Calculated properties

We ran PBEsol on hexagonal MoWN$_{2}$ in P$\bar{6}$m2 and found that its formation energy is -0.41 eV/atom.
We ran PBEsol on rhombohedral TiVC in R3m (remark: without LO-TO splitting) and found that its highest optical phonon frequency at Γ is 701 cm^-1.
We ran PBEsol on L11 PtCu (+3% (0001) biaxial strain, out-of-plane dimension fixed) and found that its computed electronic band gap is 0.00 eV.
When KS3Br in R3m is calculated with r2SCAN, the atomic volume is 32.5 Å³/atom.
We ran PBEsol on tetragonal ScAlN$_{2}$ in P$\bar{4}$m2 (biaxially strained by -0.8% in the (001) plane) and found that its VRH shear modulus G is 56.52 GPa, its E$_{Hill}$ is 152.9 GPa, its elastic stiffness c11 is 305.8 GPa, its elastic stiffness c12 is 62.74 GPa and its elastic stiffness c13 is 144.8 GPa.
When wurtzite ZnS in P6$_{3}$mc (pressure: 2.5 GPa) is calculated with HSE06@PBE, the computed direct band gap is 3.621 eV. In experiments on ZnS (2H, P63mc) at ambient pressure, the band gap is 3.91 eV (2 K, gap at Gamma).
When Zr$_{2}$InN MAX phase is calculated with AM05, the N(E) within ~0.2 eV of E$_{F}$ is 0.410 states/eV per atom.
When SiGeO4 in Cmmm is calculated with HSE06@PBE, the computed direct band gap is 5.047 eV.
When hexagonal ZnSe in P6$_{3}$/mmc is calculated with PBE+D3(BJ) (remark: doubtful), the N(E) within ~0.2 eV of E$_{F}$ is 0.084 states/eV per atom.
When rock-salt MgTe is calculated with PBEsol, the compression modulus is 50 GPa.
When half-Heusler ScNiSb in F-43m is calculated with PBEsol, the v$_{L}$ (polycrystal) is 5.579 km s⁻¹, the transverse acoustic velocity v$_{T}$ in polycrystalline form is 3.268 km s⁻¹ and the θ$_{D}$ from the mean sound velocity is 409.2 K.
When Ag (biaxially strained by +0.75% in the (001) plane) is calculated with SevenNet-l3i5 (machine-learned potential), the atomic volume is 18.1 Å³/atom. Measurements on unstrained Ag (Fm-3m) find a volume of 17.05 Å³/atom (293 K, diffraction).
We ran PBEsol on Ti2AlCu in P4mm and found that its in-plane ρλ product is 9.849 10⁻¹⁶ Ω m², its ρ$_{0}$ × λ (∥ c) is 20.42 10⁻¹⁶ Ω m², its isotropic Poisson ratio (VRH) is 0.289, its v$_{L}$ (polycrystal) is 6.378 km s⁻¹, its transverse acoustic velocity v$_{T}$ in polycrystalline form is 3.475 km s⁻¹ and its θ$_{D}$ from the mean sound velocity is 469.5 K.
We ran PBEsol on cubic Pb$_{4}$SeS$_{3}$ in Pm$\bar{3}$m and found that its compression modulus is 58 GPa.
When Au in Fm-3m (-1.5% biaxial strain in the (110) plane) is calculated with BLYP (remark: doubtful), the strain energy is 0.256 meV per atom.
When L12 Ni$_{3}$Si (under uniaxial strain of -2.4% in the [110] direction) is calculated with PBE, the atomic volume is 10.6 Å³/atom.
We ran PBE on cubic ReO$_{3}$ (pressure: 10 GPa) and found that its atomic volume is 12.8 Å³/atom. Experimentally, ReO3 (Pm-3m) at ambient pressure has a volume of 13.02 Å³/atom (diffraction).
We ran r2SCAN on Pt (under uniaxial strain of -2.4% in the [110] direction, other dimensions fixed) and found that its N(E) within ~0.2 eV of E$_{F}$ is 1.663 states/eV per atom, its mean carrier speed at the Fermi energy is 4.511 10⁵ m/s, its Drude plasma energy ħω_p averaged over directions is 9.134 eV, its bulk resistivity × MFP, directional mean is 3.576 10⁻¹⁶ Ω m², its strain energy is 10.44 meV per atom and its uniaxial stress σ (positive in tension) is -9.802 GPa. In the lab, unstrained Pt (fcc, Fm-3m) shows a plasma energy of 5.15 eV (optical).
We ran PBEsol on dolomite CaMgC$_{2}$O$_{6}$ in R$\bar{3}$ and found that its frequency of the lowest Γ-point optical mode (negative values denote imaginary frequencies) is 151.2 cm^-1, its lattice thermal conductivity at room temperature, averaged over x, y and z is 6.938 W/(m K), its κ$_{ph}$(300 K) perpendicular to the c axis is 7.378 W/(m K), its κ$_{L}$ along the c axis at room temperature is 6.060 W/(m K) and its isotopically pure lattice thermal conductivity κ$_{pure}$ at room temperature, averaged over x, y and z is 6.986 W/(m K). As measured, it has a thermal conductivity of 5.51 W/(m K) (dolomite, 293 K), a thermal conductivity of 4.7 W/(m K) (dolomite, single crystal, in the basal plane, 298 K) and a thermal conductivity of 4.3 W/(m K) (dolomite, single crystal, along c, 298 K).
We ran PBE on GaAs and found that its CBM effective mass is 0.02 m0. In experiments on GaAs (F-43m), the electron mass is 0.067 m_e (zinc blende, 0 K).
When delafossite YCuO$_{2}$ in R$\bar{3}$m is calculated with PBEsol, the computed electronic band gap is 2.61 eV. Measurements on YCuO2 (phase not stated) find an optical gap of 3.5 eV.
We ran PBEsol on Ga3AlP4 in P3m1 and found that its atomic volume is 20.2 Å³/atom.
When tetragonal Hf$_{2}$Pd in I4/mmm (biaxially strained by -0.5% in the (001) plane) is calculated with r2SCAN (remark: without LO-TO splitting), the highest optical phonon frequency at Γ is 173 cm^-1.
When L12 ScAl$_{3}$ (pressure: 10 GPa) is calculated with PBE+D2, the N(E) within ~0.2 eV of E$_{F}$ is 0.278 states/eV per atom and the mean carrier speed at the Fermi energy is 8.120 10⁵ m/s.